## YCuZn2 (space group Fm-3m)
DFT (PBEsol) results
average volume per atom: 17 Å³/atom

## In4SeS3 (space group Pm)
DFT (PBE) results
average volume per atom: 27 Å³/atom

## Sr2CuO3 (space group Immm)
PET-MAD-S 1.6 (machine-learned potential) results
average volume per atom: 14 Å³/atom
experimental value: volume 14.54 Å³/atom (diffraction)

## SnC2Si5 (space group Cm)
DFT (PBEsol) results
average volume per atom: 15 Å³/atom